## lead iron tantalate (space group Pmm2)
HSEsol results
remark: not the ground state
max. atomic spin moment ms: 4.214 μB
experiment: Pb2FeTaO6 (alloy, R3m): ordered moment = 3.08 μB (for Fe, 10 K, neutron powder diffraction)

## β-oxygen, +2% equibiaxial strain in (0001)
DFT (LDA) results
max. atomic spin moment ms: 0.568 μB
E_strained − E_unstrained: 0.758 meV atom⁻¹
mean in-plane normal stress in the tension-positive convention: 0.389 GPa